Task: estimate the r²SCAN result for the ScNiP(001) surface in Pnma (3.5 Å thick layer).
Answer: specific surface energy 1.81 J/m2

Q: What does PBEsol+D3 give for Te at the S position in diindium trisulfide in R-3c (substituted fraction x = 1/24)?
A: The theoretical highest occupied to lowest unoccupied eigenvalue gap is 0.160 eV.

Task: estimate the r²SCAN result for a neutral Te self-interstitial in Pb7Se4Te3 in Immm (relative to the pure elements, supercell of 28 atoms) (remark: doubtful: the cell, or its vacuum, may be too small for this result).
Answer: ΔE_f 2.12 eV

Task: estimate the GGA-PBEsol result for LaYAuSi3 in Fmmm.
Answer: DOS within ~0.4 eV of E_F 0.347 states/eV per atom

Task: estimate the r2SCAN+D3(BJ) result for kesterite CZGeS.
Answer: theoretical maximum bandgap in the neighbourhood of the Fermi energy 1.090 eV and theoretical highest occupied to lowest unoccupied eigenvalue gap 1.090 eV
In experiments on it, the band gap is 2.25 eV (single crystal, spectroscopic ellipsometry at room temperature).

Task: estimate the HSE result for Sc substituting for Ca (site 1 of 2) in Ca2CrN3 in P-1 (1 in 12).
Answer: theoretical maximum bandgap in the neighbourhood of the Fermi energy 1.474 eV and theoretical highest occupied to lowest unoccupied eigenvalue gap 0.000 eV

Q: What does GGA-PBEsol give for the BeZn3Se4(100) surface in I-42m (11.0 Å thick layer)?
A: The specific surface energy is 1.14 J/m2.

Q: What does GGA-PBEsol give for La3Zn2Ga in Cmmm?
A: The bulk elastic modulus is 53 GPa.

Task: estimate the CAM-B3LYP result for Na at the Li position in lithium indium pyrophosphate in P21 (substituted fraction x = 1/6).
Answer: theoretical maximum bandgap in the neighbourhood of the Fermi energy 9.482 eV and theoretical highest occupied to lowest unoccupied eigenvalue gap 9.482 eV

Task: estimate the TASK result for vanadium at the Mo position in γ-disodium molybdate (substituted fraction x = 1/4).
Answer: theoretical maximum bandgap in the neighbourhood of the Fermi energy 4.388 eV and theoretical highest occupied to lowest unoccupied eigenvalue gap 0.177 eV
As measured, undoped Na2MoO4 (Fd-3m) has an optical gap of 4.57 eV (absorption edge from [F(R)hv]^2 plot, UV-Vis diffuse reflectance).

Q: What does GGA-PBEsol give for a (100) film of V2WSi2 (about 10 Å thick (on the ordered crystal's own axes), with Ta for the outermost V)?
A: The E_vac − E_F is 4.45 eV.

Q: What does BLYP give for Ir8Rh2Co in C2/m?
A: The magnetization M is 0.09 μ_B/atom.

Task: estimate the HSE06+D3 result for a sheet of In2Te5 in C2/m (2 layers).
Answer: electron affinity 3.78 eV

Q: What does MACE-MPA-0 (machine-learned potential) give for the (110) surface of Ti2FePtSb2 in I-42d (6.4 Å film)?
A: The specific surface energy is 1.40 J/m2.

Task: estimate the GGA-PBEsol result for Ta at the Ge position in GeCu2O4 in Fddd (substituted fraction x = 1/4) (remark: not the ground state).
Answer: substitution energy E_sub -3.71 eV

Q: What does rVV10 give for a neutral O interstitial in Li2WF6 in P-31m (27-atom cell, from the pure elements) (remark: doubtful: it includes the strain energy of another functional's geometry)?
A: The ΔE_f is -3.22 eV.

Task: estimate the GGA-PBEsol result for the MgPtSn(10-10) surface in P-62m (4.3 Å thick layer) (remark: doubtful: this method may have relaxed the cell to another structure than the given one).
Answer: E_vac − E_F 4.04 eV

Task: estimate the MACE-MPA-0 (machine-learned potential) result for a neutral Bi vacancy (11-fold site) in Ba4Bi2O in P21/m (28-atom cell, from the pure elements).
Answer: ΔE_f 2.40 eV

Task: estimate the r²SCAN result for MgSc2B6 in P6/mmm.
Answer: DOS within ~0.2 eV of E_F 0.189 states/eV per atom

Task: estimate the HSE result for a sheet of Sn2HfF8 in C2/m (1L).
Answer: theoretical bandgap 5.90 eV

Q: What does HSE06+D3(BJ) give for Hg substituting for Al in AuAlS2 in Ibam (1 in 8)?
A: The theoretical maximum bandgap in the neighbourhood of the Fermi energy is 1.947 eV and the theoretical highest occupied to lowest unoccupied eigenvalue gap is 0.000 eV.

Q: What does AM05 give for the V3Zn2N(001) surface in P4132 (9.7 Å thick layer)?
A: The theoretical bandgap is 0.00 eV.

Task: estimate the DFT-LDA result for BSF in Amm2.
Answer: theoretical maximum bandgap in the neighbourhood of the Fermi energy 2.336 eV and theoretical highest occupied to lowest unoccupied eigenvalue gap 2.336 eV

Q: What does MS0 give for As at the In position in φ-AgIn2 in I4/mcm (substituted fraction x = 1/16)?
A: The DOS within ~0.4 eV of E_F is 0.349 states/eV per atom.

Task: estimate the optB86b-vdW result for the Sc3RhAl3Sn2(10-10) surface in P-62m (18.0 Å thick layer).
Answer: E_vac − E_F 3.90 eV

Q: What does r²SCAN give for the HgGa4P4Se(11-20) surface in R3m (3.9 Å thick layer)?
A: The specific surface energy is 0.50 J/m2.

Task: estimate the GGA-PBEsol result for YAuGe in Cmc21.
Answer: bulk elastic modulus 104 GPa

Task: estimate the N12 result for Tl at the Hg position in stannite Cu2HgGeTe4 in I-42m (substituted fraction x = 1/4) (remark: doubtful: it includes the strain energy of another functional's geometry).
Answer: substitution energy E_sub 0.33 eV

Task: estimate the r²SCAN result for La2Pt3PdSn2 in P3m1.
Answer: heat of formation -0.99 eV atom⁻¹

Q: What does r²SCAN give for a sheet of Hf2VS4Te2?
A: The DOS within ~0.4 eV of E_F is 0.286 states/eV per atom, the spin polarisation in the vicinity of the Fermi level is 62.68 % and the highest spin magnetic moment among all atomic sites is 1.621 Bohr magnetons.

Task: estimate the HSE result for a neutral S self-interstitial in Zn7S5Te2 in Cm (28-atom supercell).
Answer: theoretical maximum bandgap in the neighbourhood of the Fermi energy 2.028 eV and theoretical highest occupied to lowest unoccupied eigenvalue gap 2.028 eV

Q: What does r²SCAN give for Au4SnSiSb2 in Imma?
A: The heat of formation is 0.04 eV atom⁻¹.